Calculated properties

Na2SbAsSe4 (space group P1) was studied in HSE06, where its computed lowest direct bandgap equals 1.57 eV.

Within HSE06, RbAu (space group Cmcm) is found to have a computed E_gap of 0.19 eV.

Within an optimally tuned hybrid (PBE-based), bismuth selenide iodide (space group Pnma) is found to have an optimally tuned short-range exact-exchange fraction of 34.0 % and a spread of the Wannier function used for tuning of 2.96 Å².

Mg2AgGe (space group Fm-3m) was studied in r²SCAN, from the optical spectrum, where its intraband plasma energy ħω_p equals 7.48 eV.

Within r2SCAN, CrB-type ScGa is found to have a volume per atom of 19.9 Å³/atom. Experiment gives it a volume of 19.98 Å³/atom (diffraction).

Li2Ti(BO3)2 (space group R-3) was studied in HSE06, where its net magnetic moment μ equals 0.00 μB/atom.

RbSrBiO3 (space group P63) (temperature: 300) was studied in Boltzmann equation in r²SCAN, where its directionally averaged lattice contribution to the thermal conductivity at 300 K (DFT, r2SCAN) equals 1.12 W/m·K.

YbCuGeH (space group P4/nmm) was studied in PBE, where its calculated density equals 8.82 g cm⁻³, its energy above the lowest-energy combination of other phases equals 4 meV/atom, its crystal binding energy relative to isolated atoms equals 3.28 eV/atom and its electronic density of states at the Fermi level N(EF) equals 0.62 per eV per atom.